PBE0@PBE gives a 2D slab of Si$_3$H a theoretical VBM–CBM gap of 2.2 eV.
PET-OMAD-S (machine-learned potential) predicts that Y$_2$Al$_2$SiGe (Amm2) (m/n superlattice, m = 1, n = 1) has a K$_0$ of 86 GPa.
Experimentally, SrTiO3 (Pm-3m) has an electron mass of 1.5 mₑ (a cyclotron mass, at a low temperature, by quantum oscillations, on electron-doped single crystals). GGA-PBE predicts that SrTiO3 (P4mm) has a conduction-band effective mass of 0.61 m0.
GGA-PBE predicts that NaAlS$_2$ (P3m1) has a highest zone-center phonon frequency of the computed cell of 586.8 cm^-1.
AM05 gives ZrTiSiGe (Pm) (m/n superlattice, m = 1, n = 1) a D(E) averaged from about 0.4 eV below to about 0.4 eV above E$_F$ of 0.384 states/eV per atom.
SevenNet-0 (machine-learned potential) predicts that Li2SrTaNbO7 (P4/mmm) (2 + 2 superlattice) has a polycrystalline shear modulus in the Voigt-Reuss-Hill approximation of 65.50 GPa and a Young's modulus E in the Hill approximation of 161.2 GPa.
rev-vdW-DF2 predicts that a 2D slab of CdSiSeTe$_2$ (bilayer, 180° twist, Te on top of Te) (remark: doubtful) has a vacuum work function of 4.7 eV.
vdW-DF-cx predicts that a sheet of TiS2 (two layers, parallel, S over a deeper S) (remark: doubtful) has a D(E) averaged from about 0.2 eV below to about 0.2 eV above E$_F$ of 0.130 states/eV per atom.
r2SCAN meta-GGA gives a 2D slab of ZrAsBr (bilayer, 0° twist, As atop Br) (remark: doubtful) an electron affinity (EA) of 3.5 eV.
HSE06 hybrid DFT gives InGaPAs (Pm) (m/n superlattice, m = 1, n = 1) a theoretical VBM–CBM gap of 0.9 eV.
vdW-DF-cx predicts that TaNbC (P3m1) has a D(E) averaged from about 0.4 eV below to about 0.4 eV above E$_F$ of 0.392 states/eV per atom.
As measured, Co (Fm-3m) has a density of 8.7 g/cm³ (β, fcc (A1), 291 K) and a = 3.544 Å (γ (β), face-centered cubic). GGA-PBE predicts that face-centered cubic Co has a density ρ of 9.012 g/cc, an average nearest-neighbor distance of 2.486 Å, a unit-cell edge length a of 3.515 Å and an average nearest-neighbor distance around Co (CN = 12) of 2.486 Å.
DFT-LDA gives a sheet of PtSSe (two layers, parallel, Se over Pt) (remark: doubtful) an electron affinity (EA) of 5.3 eV.
optB86b-vdW gives a 2D slab of HfSe$_2$ an electron affinity (EA) of 5.6 eV.
PET-MAD-S 1.6 (machine-learned potential) gives Cs$_2$SnBr$_3$Cl$_3$ (R-3m) (m/n superlattice, m = 2, n = 2) a K$_0$ of 11 GPa.
GGA-PBEsol gives ScBN$_2$ (P3m1) (remark: doubtful) a conduction-band effective mass of 0.94 m0.